Computed values

| formula | symmetry | case | functional | remark | result | observed |
|---|---|---|---|---|---|---|
| SiGe3C4 | P-43m | -1.5% biaxial strain in the (111) plane | MACE-MPA-0 (machine-learned potential) | - | energy relative to the unstrained cell 6.938 meV/atom; mean in-plane stress, positive in tension -6.352 GPa | - |
| ordered Sn$_{0.5}$Si$_{0.5}$O$_{2}$ | C222$_{1}$ | +2% biaxial strain in the (001) plane, other dimensions held | PBEsol | doubtful | hole mass (harmonic mean over directions) 3.899 m_e | - |
| TiWAl$_{6}$ | P4/mmm | - | PET-OMat-S (machine-learned potential) | without LO-TO splitting | highest zone-center phonon frequency 365 cm-1 | - |
| Sc5InN6 | C2/m | - | LDA | - | calculated smallest direct gap 0.364 eV | - |
| Tl$_{4}$C$_{2}$Ge | R3m | - | r2SCAN+rVV10 | - | density of states within about 0.2 eV of the Fermi level 0.346 states/eV per atom | - |
| HfTiVN$_{3}$ | P3m1 | - | PBE | doubtful | volume 10.1 Å³/atom | - |
| alpha-NaAlO2 | R-3m | on the lattice of CuAlO2 | PBE | without LO-TO splitting | highest zone-center phonon frequency 796 cm-1 | - |
| tetragonal perovskite SrTaNO$_{2}$ | - | - | PBEsol | - | formation energy -2.46 eV/atom | - |
| IrPd2Au3 | C2/m | -2.4% biaxial strain in the (100) plane, other dimensions held | PET-OMAD-S (machine-learned potential) | - | energy relative to the unstrained cell 27.56 meV/atom; mean in-plane stress, positive in tension -12.75 GPa | - |
| GeSi$_{2}$ | P3m1 | -0.8% biaxial strain in the (11-20) plane | PET-OMAD-S (machine-learned potential) | - | lowest optical phonon at the zone centre (negative if imaginary) 67.45 cm⁻¹ | - |
| copper gallium sulfide | P3m1 | - | PBE+D3 | - | volume 19.1 Å³/atom | CuGaS2 (I-42d): volume = 18.75 Å³/atom (diffraction) |
| Cu2In2HfSnO8 | Imm2 | - | LDA | - | net magnetic moment 0.02 μB/atom | - |